DFT results

When unstrained AuSn (P63/mmc) is measured, the volume is 22.35 Å³/atom (diffraction).
Task: estimate the GAM result for δ-AuSn (P6_3/mmc) (ε_[0001] = -1%, uniaxial).
Answer: cell volume per atom 25.8 Å³/atom

Q: What does HSE06 give for rhombohedral Hg3Mg2S4Se (R3m)?
A: The cell volume per atom is 25.3 Å³/atom.

Q: What does r2SCAN give for trigonal AsO8PTl6 (P3)?
A: The cell volume per atom is 20.8 Å³/atom.

Q: What does r2SCAN give for tetragonal FLaPbS2 (P4/nmm)?
A: The cell volume per atom is 24.3 Å³/atom.

Q: What does MACE-MPA-0 (machine-learned potential) give for orthorhombic CoMnNi4 (Pmm2)?
A: The cell volume per atom is 11.3 Å³/atom.

Q: What does AM05 give for hexagonal BiLiSr (P-6m2)?
A: The cell volume per atom is 29.8 Å³/atom.

Task: estimate the PBEsol result for orthorhombic GeO4Sn (Pmmm).
Answer: cell volume per atom 10.9 Å³/atom

Task: estimate the r2SCAN+D3(BJ) result for KAlS2 (P-4m2).
Answer: cell volume per atom 25.6 Å³/atom

Q: What does HSEsol give for antiperovskite AlCGd3 (ε_biax = -1.2% in the (001) plane)?
A: The cell volume per atom is 23.3 Å³/atom.

Task: estimate the PBEsol result for orthorhombic AlBiGa2P2 (Imm2).
Answer: cell volume per atom 23.4 Å³/atom

As measured, Au (Fm-3m) has a volume of 16.96 Å³/atom (diffraction).
Task: estimate the GAM result for 4H-Au (P63/mmc) (started as P63/mmc).
Answer: cell volume per atom 18.9 Å³/atom

Task: estimate the vdW-DF3-opt2 result for HfTa4 (C2/m).
Answer: cell volume per atom 18.6 Å³/atom

Task: estimate the LDA result for tetragonal AgCuY (I4mm).
Answer: cell volume per atom 18.1 Å³/atom

Task: estimate the PBEsol result for triclinic Pt3S2Se6 (P1).
Answer: cell volume per atom 19.2 Å³/atom

Task: estimate the r2SCAN+D3(BJ) result for HfTi2S4Se2 (P-3m1).
Answer: cell volume per atom 21.2 Å³/atom

Q: What does BEEF-vdW give for rhombohedral InMgSrZn (R3m)?
A: The cell volume per atom is 28.7 Å³/atom.

Task: estimate the PBEsol result for cubic AgCa2Ga (Fm-3m).
Answer: cell volume per atom 23.9 Å³/atom

Q: What does PET-MAD-S 1.6 (machine-learned potential) give for LiCu2BiS4 (I-42m)?
A: The cell volume per atom is 21.0 Å³/atom.

Task: estimate the PET-OMAD-S+D3(BJ) (machine-learned potential) result for monoclinic CdHgSeTe3Zn2 (Cm) (ε_biax = +1% in the (001) plane).
Answer: cell volume per atom 28.7 Å³/atom

Q: What does r2SCAN give for rhombohedral Lu2SeSn (R-3m)?
A: The cell volume per atom is 25.6 Å³/atom.

Task: estimate the HISS result for orthorhombic AgAuCuTaTe4 (P222).
Answer: cell volume per atom 30.8 Å³/atom

Q: What does r2SCAN give for cubic In7Ni4Sn (P-43m)?
A: The cell volume per atom is 19.6 Å³/atom.

Task: estimate the GAM result for cubic Al4As3Bi (P-43m).
Answer: cell volume per atom 26.5 Å³/atom

Task: estimate the TM result for Ti2PtPd (Cmmm).
Answer: cell volume per atom 15.1 Å³/atom

Task: estimate the HSE06+D3(BJ) result for monoclinic Br4CaI2Th (C2).
Answer: cell volume per atom 36.8 Å³/atom

Task: estimate the HSE06 result for RbNaLiP (R3m).
Answer: cell volume per atom 28.5 Å³/atom

As measured, unstrained BaSi2 (P-3m1) has a volume of 25.20 Å³/atom (diffraction).
Q: What does PBEsol give for EuGe2-type BaSi2 (ε_biax = +1.5% in the (10-10) plane)?
A: The cell volume per atom is 24.9 Å³/atom.

Q: What does BEEF-vdW give for Zr2GaC (C2/m)?
A: The cell volume per atom is 17.1 Å³/atom.

Task: estimate the PET-OMat-S (machine-learned potential) result for Ag2CdGeS2Se2 (Fmm2).
Answer: cell volume per atom 25.4 Å³/atom

Task: estimate the HSE06 result for Hf6PtAl2 (P-62m) (-3% biaxial strain in the (11-20) plane).
Answer: cell volume per atom 19.6 Å³/atom

Task: estimate the r2SCAN+D3(BJ) result for monoclinic Hf2S2Se3Te3Zr2 (Pm).
Answer: cell volume per atom 27.3 Å³/atom

Q: What does LDA give for monoclinic Al2SSe2 (Cc) (ε_biax = -2% in the (010) plane)?
A: The cell volume per atom is 22.2 Å³/atom.